DFT results

Compound & Symmetry & System & Functional & Result & expt. \\
\hline
Na4Be4AsP3 & I4mm & at 9 GPa & r²SCAN & lattice parameter a 5.177 Å; cell parameter along the c axis 12.70 Å; volumetric mass density 2.887 g/cm3; ⟨d$_{NN}$⟩ 2.394 Å; distance from arsenic to the closest atom in its first coordination shell 2.279 Å; longest As–neighbour distance in the first coordination sphere 2.279 Å & - \\
InAlPSb & R3m & - & r²SCAN & lattice parameter a 4.254 Å; cell parameter along the c axis 42.08 Å; volumetric mass density 4.448 g/cm3; ⟨d$_{NN}$⟩ 2.582 Å & - \\
orthorhombic WAlS$_{4}$ (tungsten aluminum sulfide) & Cmmm & - & r²SCAN & lattice parameter a 7.915 Å; b 8.426 Å; cell parameter along the c axis 3.427 Å; volumetric mass density 4.927 g/cm3; ⟨d$_{NN}$⟩ 2.352 Å; mean separation ⟨d⟩ between sulfur and its 3 closest neighbors 2.393 Å & - \\
monoclinic TaNbV$_{3}$ intermetallic & Cm & at 6 GPa & r²SCAN & lattice parameter a 9.786 Å; b 3.091 Å; cell parameter along the c axis 6.784 Å; volumetric mass density 9.571 g/cm3; ⟨d$_{NN}$⟩ 2.586 Å; distance from niobium to the closest atom in its first coordination shell 2.629 Å & - \\
orthorhombic SiC (silicon carbide) & Pnnm & - & r²SCAN & lattice parameter a 5.093 Å; b 5.549 Å; cell parameter along the c axis 3.072 Å; volumetric mass density 3.068 g/cm3; ⟨d$_{NN}$⟩ 1.754 Å & SiC (6H, P63mc): density 3.21 g/cm³ \\
trigonal LaYO$_{3}$ (lanthanum yttrium oxide) & P$\bar{3}$m1 & +1% [0001] uniaxial strain & r²SCAN & lattice parameter a 3.789 Å; cell parameter along the c axis 12.10 Å; volumetric mass density 6.088 g/cm3; ⟨d$_{NN}$⟩ 2.349 Å; distance from lanthanum to the closest atom in its first coordination shell 2.305 Å; longest La–neighbour distance in the first coordination sphere 2.691 Å & - \\
trigonal AlBP$_{2}$ & P3m1 & +1% [11$\bar{2}$0] uniaxial strain & r²SCAN & lattice parameter a 3.511 Å; cell parameter along the c axis 5.981 Å; volumetric mass density 2.578 g/cm3; ⟨d$_{NN}$⟩ 2.087 Å; distance from aluminum to the closest atom in its first coordination shell 2.262 Å; longest Al–neighbour distance in the first coordination sphere 2.374 Å & - \\
tetragonal Al$_{3}$PAs$_{2}$ & I$\bar{4}$m2 & - & r²SCAN & lattice parameter a 3.967 Å; cell parameter along the c axis 16.81 Å; volumetric mass density 3.287 g/cm3; ⟨d$_{NN}$⟩ 2.419 Å & - \\
CuAuCdGeS3Te & P1 & at 1 GPa & HSE06 & lattice parameter a 5.758 Å; b 5.751 Å; cell parameter along the c axis 6.804 Å; volumetric mass density 6.064 g/cm3; ⟨d$_{NN}$⟩ 2.357 Å; distance from copper to the closest atom in its first coordination shell 2.299 Å & - \\
chalcopyrite zinc tin antimonide & - & - & r²SCAN & lattice parameter a 6.312 Å; cell parameter along the c axis 12.67 Å; volumetric mass density 5.626 g/cm3; ⟨d$_{NN}$⟩ 2.693 Å; mean separation ⟨d⟩ between tin and its 4 closest neighbors 2.834 Å & a = 6.28, c = 12.56 Å (chalcopyrite), density 5.752 g/cm³ (chalcopyrite, X-ray) \\
tetragonal GeSe$_{2}$ (germanium diselenide) & I$\bar{4}$2d & - & r²SCAN & lattice parameter a 5.957 Å; cell parameter along the c axis 9.534 Å; volumetric mass density 4.526 g/cm3; ⟨d$_{NN}$⟩ 2.372 Å; distance from germanium to the closest atom in its first coordination shell 2.372 Å; longest Ge–neighbour distance in the first coordination sphere 2.372 Å & a = 5.731, c = 9.691 Å (powder X-ray diffraction); GeSe2 (amorphous): density 4.16 g/cm³ (293 K) \\
Zn2SeTe & P3m1 & at 2 GPa & HSE06 & lattice parameter a 4.137 Å; cell parameter along the c axis 20.38 Å; volumetric mass density 5.564 g/cm3; ⟨d$_{NN}$⟩ 2.510 Å; distance from zinc to the closest atom in its first coordination shell 2.443 Å; longest Zn–neighbour distance in the first coordination sphere 2.634 Å & - \\
orthorhombic YZr$_{3}$ intermetallic & Pmm2 & - & r²SCAN & lattice parameter a 3.331 Å; b 5.224 Å; cell parameter along the c axis 5.825 Å; volumetric mass density 5.939 g/cm3; ⟨d$_{NN}$⟩ 3.213 Å & - \\
monoclinic Ag$_{2}$SiSe$_{3}$ & P2$_{1}$/c & - & HSE06 & lattice parameter a 6.946 Å; b 7.004 Å; cell parameter along the c axis 13.95 Å; volumetric mass density 5.334 g/cm3; ⟨d$_{NN}$⟩ 2.402 Å; β (conventional cell) 118.1 deg & - \\
rhombohedral CaNi$_{4}$O$_{8}$ (calcium nickel oxide) & R$\bar{3}$m & -1% [0001] uniaxial strain & r²SCAN & lattice parameter a 5.664 Å; cell parameter along the c axis 16.52 Å; volumetric mass density 4.371 g/cm3; ⟨d$_{NN}$⟩ 1.918 Å; distance from calcium to the closest atom in its first coordination shell 2.348 Å; longest Ca–neighbour distance in the first coordination sphere 2.348 Å & - \\
tetragonal NbRuNiAl intermetallic & I$\bar{4}$m2 & at 6 GPa & r²SCAN & lattice parameter a 3.980 Å; cell parameter along the c axis 6.886 Å; volumetric mass density 8.516 g/cm3; ⟨d$_{NN}$⟩ 2.631 Å; distance from nickel to the closest atom in its first coordination shell 2.631 Å; longest Ni–neighbour distance in the first coordination sphere 2.814 Å & - \\
hexagonal Rh (rhodium) & P6$_{3}$/mmc & -2% equibiaxial strain in (0001) & r²SCAN & lattice parameter a 2.634 Å; cell parameter along the c axis 8.896 Å; volumetric mass density 12.79 g/cm3; ⟨d$_{NN}$⟩ 2.634 Å; distance from rhodium to the closest atom in its first coordination shell 2.634 Å; longest Rh–neighbour distance in the first coordination sphere 2.694 Å & unstrained Rh (Fm-3m): density 12.44 g/cm³ (at STP) \\
Ti2TaNbC4 & Pmmm & - & r²SCAN & lattice parameter a 3.118 Å; b 4.399 Å; cell parameter along the c axis 6.239 Å; volumetric mass density 8.105 g/cm3; ⟨d$_{NN}$⟩ 2.198 Å & - \\
monoclinic MgHgS$_{2}$ (magnesium mercury sulfide) & C2/m & - & PBEsol & lattice parameter a 6.820 Å; b 3.937 Å; cell parameter along the c axis 7.461 Å; volumetric mass density 5.030 g/cm3; ⟨d$_{NN}$⟩ 2.378 Å; mean separation ⟨d⟩ between mercury and its 2 closest neighbors 2.306 Å & - \\
trigonal Ga$_{2}$AlAsSb$_{2}$ & P3m1 & - & r²SCAN & lattice parameter a 4.246 Å; cell parameter along the c axis 10.38 Å; volumetric mass density 4.967 g/cm3; ⟨d$_{NN}$⟩ 2.559 Å & - \\
tetragonal Cd$_{4}$Co intermetallic & I4/m & - & PBEsol & lattice parameter a 7.748 Å; cell parameter along the c axis 3.008 Å; volumetric mass density 9.355 g/cm3; ⟨d$_{NN}$⟩ 2.648 Å; distance from cadmium to the closest atom in its first coordination shell 2.648 Å; longest Cd–neighbour distance in the first coordination sphere 2.648 Å & - \\
Ag4Cl3Br & I-42m & -1.5% uniaxial strain along [001] & r²SCAN & lattice parameter a 6.095 Å; cell parameter along the c axis 11.92 Å; volumetric mass density 4.633 g/cm3; ⟨d$_{NN}$⟩ 2.607 Å; distance from silver to the closest atom in its first coordination shell 2.592 Å; longest Ag–neighbour distance in the first coordination sphere 2.701 Å & - \\
trigonal Hg$_{3}$Ga$_{3}$Te$_{2}$SeI$_{3}$ & P31m & - & HSE06+D3 & lattice parameter a 7.055 Å; cell parameter along the c axis 9.114 Å; volumetric mass density 6.450 g/cm3; ⟨d$_{NN}$⟩ 2.651 Å & - \\
tetragonal Zr$_{2}$RuIn intermetallic & P4/mmm & at 16 GPa & r²SCAN & lattice parameter a 3.085 Å; cell parameter along the c axis 7.549 Å; volumetric mass density 9.205 g/cm3; ⟨d$_{NN}$⟩ 2.810 Å; distance from ruthenium to the closest atom in its first coordination shell 2.730 Å; longest Ru–neighbour distance in the first coordination sphere 2.730 Å & - \\
trigonal GaAl$_{5}$N$_{6}$ (gallium aluminum nitride) & P3m1 & -3% [0001] uniaxial strain & r²SCAN & lattice parameter a 3.120 Å; cell parameter along the c axis 14.76 Å; volumetric mass density 3.853 g/cm3; ⟨d$_{NN}$⟩ 1.867 Å; distance from nitrogen to the closest atom in its first coordination shell 1.851 Å; longest N–neighbour distance in the first coordination sphere 1.929 Å & - \\
monoclinic Ag$_{2}$BiAsO$_{6}$ & C2 & +2.4% [100] uniaxial strain & r²SCAN & lattice parameter a 5.507 Å; b 9.049 Å; cell parameter along the c axis 6.219 Å; volumetric mass density 7.179 g/cm3; ⟨d$_{NN}$⟩ 1.974 Å; distance from bismuth to the closest atom in its first coordination shell 2.114 Å & - \\
zinc-blende mercury telluride & - & - & r²SCAN & lattice parameter a 6.578 Å; volumetric mass density 7.660 g/cm3; ⟨d$_{NN}$⟩ 2.848 Å; distance from mercury to the closest atom in its first coordination shell 2.848 Å; longest Hg–neighbour distance in the first coordination sphere 2.848 Å & a = 6.453 Å (zincblende, 300 K), density 8.07 g/cm³ (zincblende) \\
hexagonal TiSe (titanium monoselenide) & P6$_{3}$/mmc & -1% [0001] uniaxial strain & PBEsol & lattice parameter a 3.370 Å; cell parameter along the c axis 6.693 Å; volumetric mass density 6.398 g/cm3; ⟨d$_{NN}$⟩ 2.566 Å; distance from selenium to the closest atom in its first coordination shell 2.566 Å; longest Se–neighbour distance in the first coordination sphere 2.566 Å & unstrained TiSe (B8_1, P63/mmc): a = 3.571, c = 6.301 Å \\
wurtzite beryllium selenide & - & -1.5% equibiaxial strain in (11$\bar{2}$0) & r²SCAN & lattice parameter a 3.609 Å; cell parameter along the c axis 5.920 Å; volumetric mass density 4.326 g/cm3; ⟨d$_{NN}$⟩ 2.213 Å; distance from selenium to the closest atom in its first coordination shell 2.213 Å; longest Se–neighbour distance in the first coordination sphere 2.228 Å & unstrained BeSe (sphalerite, F-43m): density 4.315 g/cm³ \\
tetragonal Nb$_{2}$Ni$_{4}$Al$_{3}$Ge$_{3}$ (niobium nickel aluminum germanide) & I4/mmm & at 10 GPa & r²SCAN & lattice parameter a 3.967 Å; cell parameter along the c axis 19.39 Å; volumetric mass density 7.829 g/cm3; ⟨d$_{NN}$⟩ 2.499 Å; distance from niobium to the closest atom in its first coordination shell 2.790 Å; longest Nb–neighbour distance in the first coordination sphere 2.829 Å & - \\
ilmenite-type zinc metagermanate & - & -2.4% equibiaxial strain in (0001) & r²SCAN & lattice parameter a 4.847 Å; cell parameter along the c axis 14.11 Å; volumetric mass density 6.457 g/cm3; ⟨d$_{NN}$⟩ 1.874 Å; distance from zinc to the closest atom in its first coordination shell 1.976 Å; longest Zn–neighbour distance in the first coordination sphere 1.976 Å & ZnGeO3 (ilmenite type, high-pressure phase, R-3): a = 4.957, c = 13.86 Å \\
Zn3CdIn2P2N8 & P1 & - & HSE06 & lattice parameter a 5.290 Å; b 5.638 Å; cell parameter along the c axis 6.413 Å; volumetric mass density 6.182 g/cm3; ⟨d$_{NN}$⟩ 1.818 Å & - \\